Calculated properties

Compound	Symmetry	Case	Method	Result	experiment
In₄GaP₅	Cm	(010)-plane biaxial strain: +3%	DFT (LDA)	unit cell dimension a 13.87 Å; unit-cell edge length b 3.983 Å; lattice constant c 10.25 Å; density 4.602 g cm⁻³; mean NN distance 2.482 Å; shortest center-to-vertex distance in the In coordination polyhedron 2.533 Å	-
TlSe-type InGaSe₂	-	-	DFT-r2SCAN	unit cell dimension a 8.118 Å; lattice constant c 6.331 Å; density 5.452 g cm⁻³; mean NN distance 2.617 Å; shortest center-to-vertex distance in the Se coordination polyhedron 2.434 Å; first-shell Se bond distance (max.) 2.434 Å	a = 8.051, c = 6.317 Å (X-ray diffraction)
Rb₂PbCuBr₆	P4/mmm	under 1.5 GPa pressure	DFT-PBE	unit cell dimension a 5.609 Å; lattice constant c 10.63 Å; density 4.575 g cm⁻³; mean NN distance 2.853 Å; avg. NN distance at the Cu site (2 neighbors) 2.426 Å	-
Ta₂O₅ (ditantalum pentoxide)	C2/m	(100)-plane biaxial strain: +2%	DFT-PBE	unit cell dimension a 8.662 Å; unit-cell edge length b 6.870 Å; lattice constant c 6.067 Å; density 5.496 g cm⁻³; mean NN distance 1.898 Å; shortest center-to-vertex distance in the O coordination polyhedron 1.871 Å	unstrained Ta2O5 (α, orthorhombic (low)): density 8.3 g/cm³
CsK₂MnF₆	I4/mmm	-	PBE+U	unit cell dimension a 6.577 Å; lattice constant c 9.773 Å	-
In₄Ga₄SSe₇	Pm	-1.2% strain applied along the [010] axis	r2SCAN+D3(BJ)	unit cell dimension a 6.698 Å; unit-cell edge length b 3.813 Å; lattice constant c 16.56 Å; density 5.194 g cm⁻³; mean NN distance 2.527 Å; shortest center-to-vertex distance in the In coordination polyhedron 2.602 Å	-
MgZnO₂	P3m1	-	DFT-PBE	unit cell dimension a 3.298 Å; lattice constant c 15.64 Å; density 4.113 g cm⁻³; mean NN distance 1.996 Å; shortest center-to-vertex distance in the Zn coordination polyhedron 2.002 Å; first-shell Zn bond distance (max.) 2.020 Å	-
ReSSe	P6₃mc	-	PBE+D3(BJ)	unit cell dimension a 3.131 Å; lattice constant c 12.63 Å; density 9.207 g cm⁻³; mean NN distance 2.437 Å	-
InGaAs₂	Cm	Cm atomic arrangement with 56% mixed pairs	DFT-PBEsol	unit cell dimension a 13.78 Å; unit-cell edge length b 4.148 Å; lattice constant c 11.78 Å; density 5.471 g cm⁻³; mean NN distance 2.496 Å; ∠(a, c) of the conventional cell 115.3 °	-
MgLu₂O₄	I4/mmm	-	DFT (LDA)	unit cell dimension a 3.667 Å; lattice constant c 11.29 Å; density 9.590 g cm⁻³; mean NN distance 1.964 Å; shortest center-to-vertex distance in the O coordination polyhedron 1.833 Å; first-shell O bond distance (max.) 2.063 Å	-
Rb₂CaCoF₆	P4/mmm	-	PBE+U	unit cell dimension a 6.067 Å; lattice constant c 4.442 Å	-
GeSiO₄	I4̄	-	DFT-PBE	unit cell dimension a 5.044 Å; lattice constant c 7.501 Å; density 2.866 g cm⁻³; mean NN distance 1.657 Å	-